First-principles data

DFT-HSE06 run on manganese aluminum germanide (Pnma), on the lattice of MnAlSi finished: computed energy gap = 1.72 eV [measured: unstrained MnAlGe (P4/nmm): band gap 0 eV (metallic, no gap)]
DFT-HSE06 run on barium hafnium titanium oxide Ba3Hf2TiO9 (P-3m1) finished: computed energy gap = 4.25 eV
DD-r²SCANH run on titanium platinum nickel germanide Ti2PtNiGe2 (R3m), +2% uniaxial strain along [0001], other dimensions held finished: computed energy gap = 1.02 eV
M11 run on GaAl2Bi3 intermetallic (Imm2) finished: computed energy gap = 2.75 eV
r²SCAN+D3(BJ)-ATM run on WKCsO2F4 (Cm) finished: computed energy gap = 3.24 eV
DSH run on TiGeO4 (Cmmm), -1.5% uniaxial strain along [001] finished: computed energy gap = 3.79 eV
DFT-HSE06 run on zirconium vanadium tungsten nitride ZrVW2N2 (Amm2) finished: computed energy gap = 0.00 eV
optPBE-vdW run on L21 SnPd2Mn finished: computed energy gap = 0.00 eV